Calculated properties

GeSi$_{2}$O$_{6}$ (C222, orthorhombic), under 6 GPa pressure | PBE0 | theoretical minimum vertical band gap: 7.314 eV
In$_{2}$PSb (R3m, rhombohedral), under 8 GPa pressure | DFT-PBEsol | volume: 27 Å3/atom
ZnSiSe$_{3}$ (Cm, monoclinic), under 1 GPa pressure | optB88-vdW | hole effective mass (harmonic mean over directions): 0.514 m_0
SnMoO4F2 (Pmmm) | WC | density of states within about 0.2 eV of the Fermi energy: 0.236 states/eV per atom
monoclinic InGaO3 (C2/m), -1% uniaxial strain along [010] | DFT-PBEsol | energy relative to the unstrained structure: 0.846 meV atom⁻¹ | uniaxial tensile stress (negative in compression): -2.214 GPa
Cd2Sn2SSe3 (R3m) | DFT (LDA) | frequency of the lowest Γ-point optical mode (negative values denote imaginary frequencies): 46.61 cm-1
SnSi$_{3}$O$_{8}$ (Cmmm, orthorhombic), [100] axis strained uniaxially by +2.4% | DFT-PBE | theoretical electronic band gap: 3.3 eV
MgZnSSe (P3m1, trigonal) | DFT-PBEsol | frequency of the lowest Γ-point optical mode (negative values denote imaginary frequencies): 68.70 cm-1
AlP$_{2}$ (P6/mmm, hexagonal) | DFT (r2SCAN) (remark: doubtful) | density of states within about 0.2 eV of the Fermi energy: 0.399 states/eV per atom
CrCl$_{3}$, isolated sheet, under an in-plane biaxial strain of +3% | DFT-PBE (remark: without LO-TO splitting) | top zone-centre optical mode: 352 cm-1
WC-type NbN | rSCAN (remark: doubtful: it includes the strain energy of another functional's geometry) | relative energy (rocksalt phase = 0): -221.7 meV atom⁻¹
W5Ge3 (P63/mcm), +2.25% biaxial strain in the (0001) plane, other dimensions held | PET-MAD-S 1.6 (machine-learned potential) | energy relative to the unstrained structure: 24.42 meV atom⁻¹ | direction-averaged in-plane stress σ$_{ip}$ (positive for tension): 9.853 GPa
Ba$_{2}$Si (Fm-3m, cubic), (001)-plane biaxial strain: +0.75% | DFT-PBEsol | ρ$_{calc}$: 4.139 g/cm3 | mean nearest-neighbour distance: 3.404 Å | shortest bond length from Ba to its first coordination sphere: 3.404 Å | longest Ba–X distance (X = first-shell neighbor): 3.404 Å | strain perpendicular to the (001) plane: -0.393 %
Ga$_{3}$AlAs$_{4}$ (P3m1, trigonal), [0001] axis strained uniaxially by -1.5% | HSEsol | theoretical minimum vertical band gap: 1.339 eV [observed: Ga0.75Al0.25As (alloy, F-43m): band gap 1.81 eV (film, 300 K, direct, reflectivity)]
Ag2TaNbO6 (R3), +2% biaxial strain in the (11-20) plane | DFT-PBE | energy relative to the unstrained structure: 5.494 meV atom⁻¹ | direction-averaged in-plane stress σ$_{ip}$ (positive for tension): 3.647 GPa
Ru$_{2}$P (Fm-3m, cubic) | optB86b-vdW | density of states within about 0.2 eV of the Fermi energy: 1.259 states/eV per atom | mean Fermi velocity ⟨v$_{F}$⟩: 4.886 10⁵ m/s
YbBi$_{2}$O$_{4}$Cl (P4/mmm, tetragonal) | DFT-PBE | density of states within about 0.2 eV of the Fermi energy: 0.593 states/eV per atom
ceria (CeO2) (Fm-3m), -2% biaxial strain in the (111) plane | DFT-PBEsol | theoretical minimum vertical band gap: 2.110 eV [observed: unstrained CeO2 (fluorite, Fm-3m): smallest direct gap 3.37 eV (powder, diffuse reflectance)]
GeSSe (P3m1, trigonal) | rev-vdW-DF2 | frequency of the lowest Γ-point optical mode (negative values denote imaginary frequencies): 124.5 cm-1
Sr2CoTeO6 (P21/c) | PBE+U | volume: 13 Å3/atom
Bi2O2Te (I4/mmm) | PET-OMat-S (machine-learned potential) | volume: 21 Å3/atom
InAlSn$_{2}$O$_{6}$ (R3, rhombohedral), +1% biaxial strain parallel to (0001), zero out-of-plane strain | DFT-PBEsol | mean nearest-neighbour distance: 2.022 Å | shortest bond length from Sn to its first coordination sphere: 2.077 Å | longest Sn–X distance (X = first-shell neighbor): 2.267 Å
orthorhombic LaTaO$_{4}$ | DFT (r2SCAN) (remark: doubtful: it includes the strain energy of another functional's geometry) | formation energy from the elements: -3.6 eV atom⁻¹
HgV2P4O14 (P-1), -1% biaxial strain in the (010) plane | AM05 (remark: doubtful) | energy relative to the unstrained structure: 0.910 meV atom⁻¹ | direction-averaged in-plane stress σ$_{ip}$ (positive for tension): -1.202 GPa
cubic ZnSe | AM05 | theoretical minimum vertical band gap: 1.334 eV [observed: band gap 2.69 eV (direct)]
ScVTe$_{10}$, isolated sheet, under an in-plane biaxial strain of +1.6% | DFT-PBEsol | density of states within about 0.2 eV of the Fermi energy: 0.384 states/eV per atom | spin polarization around the Fermi energy: 35.85 % | largest atomic spin magnetic moment: 1.086 Bohr magnetons
Nb$_{2}$W$_{2}$S$_{7}$Se (Pm, monoclinic) | PBE+D3(BJ) | shortest bond length from Se to its first coordination sphere: 2.545 Å | longest Se–X distance (X = first-shell neighbor): 2.573 Å
ErNb (P-6m2, hexagonal) | PET-OMat-S (machine-learned potential) | frequency of the lowest Γ-point optical mode (negative values denote imaginary frequencies): 62.62 cm-1
SnGeO2 (Cmc21) | DFT (LDA) | volume: 15 Å3/atom
TaTe$_{2}$, isolated sheet, at the lattice parameters of PtTe$_{2}$ | DFT (r2SCAN) | theoretical electronic band gap: 0.0 eV
Tl2ZnCl4 (P21) | DFT-PBE (remark: without LO-TO splitting) | top zone-centre optical mode: 294 cm-1
ZrTe2, sheet | hybrid DFT (HSE06) (remark: doubtful: this k-mesh is coarse for a metal) | work function Φ: 4.9 eV